Gd2Cu2In (P4/mbm): calculated and measured properties

Lattice constant a. Calculations give 7.438 Å with GGA-PBEsol. In the lab it is 7.523 Å (polycrystal, powder X-ray diffraction).

Lattice constant c. Calculations give 3.761 Å with GGA-PBEsol. In the lab it is 3.81 Å (polycrystal, powder X-ray diffraction).